Task: estimate the r2SCAN result for tetragonal zircon BiVO4 [I41/amd] (under biaxial strain of -1.6% in the (001) plane).
Answer: volume per atom 14 Å³/atom
In experiments on unstrained BiVO4 (I41/amd), the volume is 14.63 Å³/atom (diffraction).

Task: estimate the HISS result for Ti2Te [P63/mmc].
Answer: volume per atom 19 Å³/atom